First-principles data

PBE+D3(BJ) predicts that Ga4TeSe3 in P3m1 (+1.2% uniaxial strain along [11-20]) has a unit-cell parameter a of 3.861 Å, a unit-cell parameter c of 16.07 Å, a ρ of 5.112 g cm⁻³, a mean nearest-neighbour distance of 2.492 Å, a shortest Ga–neighbor distance in the first coordination shell of 2.445 Å and a maximum distance from Ga to its first-shell neighbors of 2.627 Å.

DFT-LDA predicts that Pb3SiS8 in R-3m has a unit-cell parameter a of 7.592 Å, a unit-cell parameter c of 16.75 Å, a ρ of 5.398 g cm⁻³, a mean nearest-neighbour distance of 2.456 Å, a shortest Pb–neighbor distance in the first coordination shell of 2.668 Å and a maximum distance from Pb to its first-shell neighbors of 2.671 Å.

DFT (PBE) predicts that Sn2CSe6 in C222 (at 1.5 GPa) has a unit-cell parameter a of 6.301 Å, a cell parameter along the b axis of 12.98 Å, a unit-cell parameter c of 7.251 Å, a ρ of 4.051 g cm⁻³, a mean nearest-neighbour distance of 2.253 Å and a shortest C–neighbor distance in the first coordination shell of 1.995 Å.

PBE+D3(BJ) gives W4S5Te3 in P3m1 (+1% uniaxial strain along [1-100]) a unit-cell parameter a of 3.296 Å, a unit-cell parameter c of 25.48 Å, a ρ of 8.921 g cm⁻³, a mean nearest-neighbour distance of 2.519 Å, a shortest S–neighbor distance in the first coordination shell of 2.416 Å and a maximum distance from S to its first-shell neighbors of 2.445 Å.

DFT (PBE) gives rock-salt carborundum in Fm-3m (+3.6% uniaxial strain along [111]) a unit-cell parameter a of 4.105 Å, a ρ of 3.852 g cm⁻³, a mean nearest-neighbour distance of 2.053 Å, a shortest Si–neighbor distance in the first coordination shell of 2.053 Å, a maximum distance from Si to its first-shell neighbors of 2.053 Å and an average Poisson strain of -0.034 %. In the lab, unstrained SiC (6H, P63mc) shows a density of 3.21 g/cm³.

DFT (PBEsol) predicts that SnTiCa2O6 in P4/mmm (at 4 GPa) has a unit-cell parameter a of 5.516 Å, a unit-cell parameter c of 3.917 Å, a ρ of 4.775 g cm⁻³, a mean nearest-neighbour distance of 2.090 Å and a mean distance d_avg of the 12 nearest atoms from the Ca site of 2.762 Å.

PBE+U gives Gd3WO6Cl3 in P63/m a unit-cell parameter a of 9.244 Å and a unit-cell parameter c of 5.340 Å. Measurements on it find a = 9.126, c = 5.267 Å (single crystal, single-crystal XRD).

DFT (PBEsol) gives PtNi3Si4 in Pm (+0.5% biaxial strain in the (001) plane) a unit-cell parameter a of 5.219 Å, a cell parameter along the b axis of 3.445 Å, a unit-cell parameter c of 5.641 Å, a ρ of 7.918 g cm⁻³, a mean nearest-neighbour distance of 2.302 Å and a shortest Ni–neighbor distance in the first coordination shell of 2.242 Å.